Q: What does PBE+U give for EuAgCu5 in Pnma?
A: The unit cell dimension a is 8.473 Å, the b is 5.059 Å and the c lattice constant is 10.58 Å.

Q: What does MACE-MPA-0 (machine-learned potential) give for SnSi$_{2}$O$_{6}$ in C2, #5 (+1.2% equibiaxial strain in (010))?
A: The strain energy per atom is 1.220 meV atom⁻¹ and the average of the two in-plane principal stresses (tension taken as positive) is 1.068 GPa.

Q: What does DFT (PBEsol) give for CaCdPt5Zn5 in P3m1?
A: The crystal density is 11.73 g/cm3, the nearest-neighbor distance averaged over all atoms is 2.645 Å, the unit cell dimension a is 5.259 Å, the c lattice constant is 8.597 Å and the average distance from the Pt site to its first coordination shell is 2.647 Å.

Q: What does HSE06@PBE give for Zr$_{3}$N$_{4}$ in Fd-3m, #227?
A: The calculated E$_{g}$ (direct) is 1.951 eV.
As measured, Zr3N4 (cubic (c-Zr3N4), I-43d) has a band gap of 1.6 eV.

Q: What does DFT (PBE) give for ReWS$_{2}$Te$_{2}$ in P-6m2, #187?
A: The density of states within about 0.2 eV of the Fermi energy is 0.336 states/eV per atom.

Task: estimate the DFT (PBEsol) result for NiPd$_{2}$RuSi$_{4}$ in Pm, #6.
Answer: density of states within about 0.2 eV of the Fermi energy 0.262 states/eV per atom

Task: estimate the DFT (PBE) result for SnNiCoSi in P4mm, #99 (-1% equibiaxial strain in (001)) (remark: doubtful).
Answer: density of states within about 0.2 eV of the Fermi energy 0.641 states/eV per atom

Q: What does HSE06@PBE give for HfSiC$_{2}$ in R3m, #160 (under biaxial strain of +2.25% in the (0001) plane, other dimensions fixed)?
A: The calculated E$_{g}$ (direct) is 2.217 eV.

Task: estimate the DFT (r2SCAN) result for BeSO$_{4}$ in I-4, #82.
Answer: calculated band gap E$_{g}$ 7.91 eV

Q: What does LAK give for ordered SnTe$_{1.5}$S$_{0.5}$ in Cm, #8 (-1.5% equibiaxial strain in (010))?
A: The density of states within about 0.4 eV of the Fermi energy is 0.309 states/eV per atom.

Task: estimate the PET-OMAD-S+D3(BJ) (machine-learned potential) result for 6H-CdI$_{2}$ in P-3m1, #164 (-1.5% equibiaxial strain in (0001)).
Answer: V/N 31.8 Å³ per atom
Measurements on unstrained CdI2 (P3m1) find a volume of 35.47 Å³/atom (diffraction).

Q: What does DFT (PBEsol) give for AgNi$_{2}$Ti in Fm-3m, #225 (remark: without LO-TO splitting)?
A: The top zone-centre optical mode is 236 1/cm.

Q: What does DFT (PBE) give for MnLiO$_{2}$ in P2/c, #13 (+4.5% shear deformation between [001] and [010])?
A: The nearest-neighbor distance averaged over all atoms is 1.949 Å, the d$_{min}$(Mn–first shell) is 1.902 Å and the longest Mn bond length in the first coordination shell is 1.946 Å.

Q: What does PET-MAD-S 1.6 (machine-learned potential) give for NbTa$_{5}$ in P2/m, #10 (remark: without LO-TO splitting)?
A: The top zone-centre optical mode is 159 1/cm.

Task: estimate the r2SCAN+D3(BJ) result for ZnSnCd$_{2}$O$_{4}$ in Pm, #6.
Answer: V/N 14.7 Å³ per atom

Task: estimate the PW91 result for Ruddlesden-Popper Sr2TiO4 in I4/mmm (-2% biaxial strain in the (110) plane).
Answer: V/N 13.6 Å³ per atom
As measured, unstrained Sr2TiO4 (I4/mmm) has a volume of 13.58 Å³/atom (diffraction).

Task: estimate the DFT (PBEsol) result for Pt$_{3}$ZrSi$_{3}$Ge in Pm, #6 (+1% equibiaxial strain in (001)).
Answer: unit cell dimension a 5.714 Å, b 3.865 Å, c lattice constant 5.862 Å, crystal density 10.89 g/cm3, nearest-neighbor distance averaged over all atoms 2.491 Å and d$_{min}$(Zr–first shell) 2.651 Å

Q: What does DFT (PBE) give for SnCu$_{2}$Ag in Pm, #6 (ε_[001] = +2.4%, uniaxial)?
A: The V/N is 16.4 Å³ per atom.

Q: What does DFT (PBEsol) give for ScGaCu$_{2}$O$_{4}$ in P-3m1, #164 (in the Cu$_{2}$GaAlO$_{4}$ lattice)?
A: The lowest zone-center optical phonon frequency (negative if imaginary) is 21.37 1/cm, the average high-frequency dielectric constant is 6.544 and the direction-averaged n(0) is 2.558.

Task: estimate the PET-OMat-S (machine-learned potential) result for CoPt3Si4 in Pm (+1% biaxial strain in the (001) plane).
Answer: V/N 14.5 Å³ per atom

Q: What does MS2 give for a sheet of GeC (-0.8% uniaxial strain along a shortest lattice vector)?
A: The calculated band gap E$_{g}$ is 2.31 eV.

Task: estimate the r2SCAN+rVV10 result for h-ScN in P6$_{3}$/mmc, #194.
Answer: V/N 13.4 Å³ per atom
In experiments on ScN (Fm-3m), the volume is 11.46 Å³/atom (diffraction).

Q: What does DFT (PBEsol) give for TaNbCN in Pm (+2% biaxial strain in the (001) plane)?
A: The V/N is 11.3 Å³ per atom.

Q: What does DFT-LDA give for PdMg$_{2}$Li in Fm-3m, #225?
A: The calculated band gap E$_{g}$ is 0.00 eV.

Task: estimate the DFT (r2SCAN) result for ZrSi$_{2}$N$_{4}$ in Pm, #6 (ε_[100] = +2%, uniaxial).
Answer: strain energy per atom 2.036 meV atom⁻¹ and uniaxial stress σ (positive in tension) 2.736 GPa

Q: What does DFT (PBEsol) give for Al$_{2}$PtRh in P4/mmm, #123?
A: The lowest zone-center optical phonon frequency (negative if imaginary) is 104.5 1/cm.

Q: What does DFT (PBEsol) give for chalcopyrite SnZnP$_{2}$ (+1.6% equibiaxial strain in (100))?
A: The hole effective mass (harmonic mean over directions) is 0.122 m_0, the strain energy per atom is 3.606 meV atom⁻¹ and the average of the two in-plane principal stresses (tension taken as positive) is 1.644 GPa.

Task: estimate the GW (G₀W₀@PBE) result for ScGaO$_{3}$ in R3m, #160.
Answer: calculated band gap E$_{g}$ 3.41 eV

Task: estimate the optB88-vdW result for L12 MnPt3 in Pm-3m (spins alternating (111) planes).
Answer: magnetic moment per atom 0.00 Bohr magnetons per atom
Experiment gives MnPt3 (Pm-3m) a saturation moment per atom of 1.01 μB.

Task: estimate the hybrid DFT (HSE06) result for a freestanding sheet of ordered Cd$_{0.5}$Zn$_{0.5}$Br$_{2}$.
Answer: calculated E$_{g}$ (direct) 4.751 eV

Task: estimate the DFT (PBE) result for WHfO$_{5}$ in Pmn2$_{1}$, #31 (ε_[001] = -1%, uniaxial) (remark: doubtful).
Answer: hole effective mass (harmonic mean over directions) 4.005 m_0

Task: estimate the DFT (r2SCAN) result for ordered Sc$_{0.5}$In$_{0.5}$N in R-3m, #166 (+1% equibiaxial strain in (0001)).
Answer: calculated band gap E$_{g}$ 2.35 eV